Calculated properties

Q: What does HISS give for the (001) face of Mg₂SiO₄ (Fddd, no. 70) (13.5 Å film)?
A: The theoretical smallest direct gap is 6.061 eV.
Experimentally, bulk Mg2SiO4 (forsterite, Pnma) has a band gap of 8.4 eV (single crystal).

Task: estimate the DFT (r2SCAN) result for the (100) face of La₃Mn₂N₅ (Immm, no. 71) (7.2 Å film) (remark: not the ground state; doubtful).
Answer: surface energy 1.33 J/m²

Task: estimate the HISS+SOC result for YTaN2O (Pmc21).
Answer: theoretical smallest direct gap 4.299 eV
As measured, YTaN2O (alloy, Pnma) has a band gap of 2.1 eV (diffuse reflectance).

Task: estimate the r2SCAN+SOC result for V substituting for Ti (site 4 of 4) in HfTi7N8 (C2/m) (1 in 21) (remark: doubtful: it includes the strain energy of another functional's geometry).
Answer: substitution energy 1.56 eV

Task: estimate the DFT-PBEsol result for the point defect Cd_{Ir} in L10 VIr (1 in 16).
Answer: substitution energy 1.69 eV

Task: estimate the hybrid DFT (HSE06) result for the (001) face of Ba₃CaMg (Cmcm, no. 63) (9.3 Å film).
Answer: work function 2.48 eV

Task: estimate the hybrid DFT (HSE06) result for the (112̄0) face of ordered In₀.₅Ga₀.₅P₀.₇₅As₀.₂₅ (P3m1, no. 156) (6.0 Å film).
Answer: theoretical band gap 1.68 eV

Q: What does vdW-DF-C09 give for Sc₄GeSe₃ (I4/mmm, no. 139)?
A: The density of states within about 0.4 eV of the Fermi level is 0.434 states/eV per atom.

Task: estimate the DD-r2SCANH result for the point defect Biᵢ× in Na₂LaBiTe₄ (P2/m, no. 10) (32-atom cell).
Answer: theoretical gap between filled and empty levels 0.767 eV, net spin moment of the cell 1 μB and largest spin moment on one atom 0.239 μB

Q: What does HLE16 give for the point defect Se_{Pd}× in a sheet of Pd₂Se₃ (20-atom cell)?
A: The theoretical widest gap near the Fermi level is 0.303 eV and the theoretical gap between filled and empty levels is 0.303 eV.

Q: What does hybrid DFT (HSE06) give for the point defect V_{Ti}× (next to 3 C and 3 N) in Ti₃Cr₂C₂N₃ (R3̄m, no. 166) (40-atom cell)?
A: The net spin moment of the cell is 22 μB and the largest spin moment on one atom is 2.571 μB.

Q: What does DFT (r2SCAN) give for the point defect V_{Bi}× in LaAuBi (P6₃/mmc, no. 194) (36-atom cell, from the pure elements)?
A: The formation energy is 2.67 eV.

Task: estimate the hybrid DFT (HSE06) result for a neutral C vacancy (next to 3 Hf and 3 Ta) in Hf3Ta4NbC8 (P2/m) (32-atom cell).
Answer: density of states within about 0.4 eV of the Fermi level 0.259 states/eV per atom

Q: What does HISS give for the (101̄0) face of Sc₃RhIn₃Sn₂ (P6̄2m, no. 189) (19.0 Å film)?
A: The work function is 3.96 eV.

Task: estimate the DFT (r2SCAN) result for S substituting for P in La8As3P3N (R-3m) (1 in 6).
Answer: substitution energy -1.41 eV

Task: estimate the hybrid DFT (HSE06) result for the (112̄0) face of PdAu₃In₃Sn₃ (P3m1, no. 156) (4.4 Å film) (remark: doubtful).
Answer: work function 4.17 eV

Q: What does DFT-PBEsol give for the point defect V_{H}× in Rb₂ZnAsH (P2₁/m, no. 11) (30-atom cell, from the pure elements)?
A: The formation energy is 0.97 eV.

Task: estimate the DFT-PBEsol result for the (100) face of Mo₃IrPt₂ (P2/m, no. 10) (9.7 Å film).
Answer: surface energy 2.71 J/m²

Q: What does DFT-PBEsol give for the point defect As_{Si} in Li₄Pt₃Si (R32, no. 155) (1 in 4)?
A: The substitution energy is 1.00 eV.

Q: What does DFT (r2SCAN) give for the point defect V_{Sb}× (4-fold site) in RbMg₄Sb₃ (P4/mmm, no. 123) (32-atom cell, from the pure elements)?
A: The formation energy is 3.11 eV.

Q: What does rMGGAC give for ordered MoSSe₀.₅Te₀.₅ (Cm, no. 8)?
A: The mean electron effective mass is 0.63 electron masses.

Q: What does DFT (r2SCAN) give for the point defect V_{Pt}× in LaPt₂Zn₂ (P4/mmm, no. 123) (30-atom cell)?
A: The mean outward shift of the defect site's first shell of neighbours is -0.036 Å and the largest shift of a host atom is 0.095 Å.

Q: What does DFT (LDA) give for an isolated sheet of Cu₂Te (Cmcm, no. 63) (1 layer)?
A: The theoretical band gap is 0.00 eV.
In experiments on bulk Cu2Te (hexagonal), the band gap is 1.1 eV (300 K, direct, uncertain).

Q: What does RPA@r2SCAN give for Au₂InSb (Pm, no. 6) (remark: doubtful: it includes the strain energy of another functional's geometry)?
A: The energy of mixing from AuSb and AuIn in the P21/m structure is 5.431 meV/atom.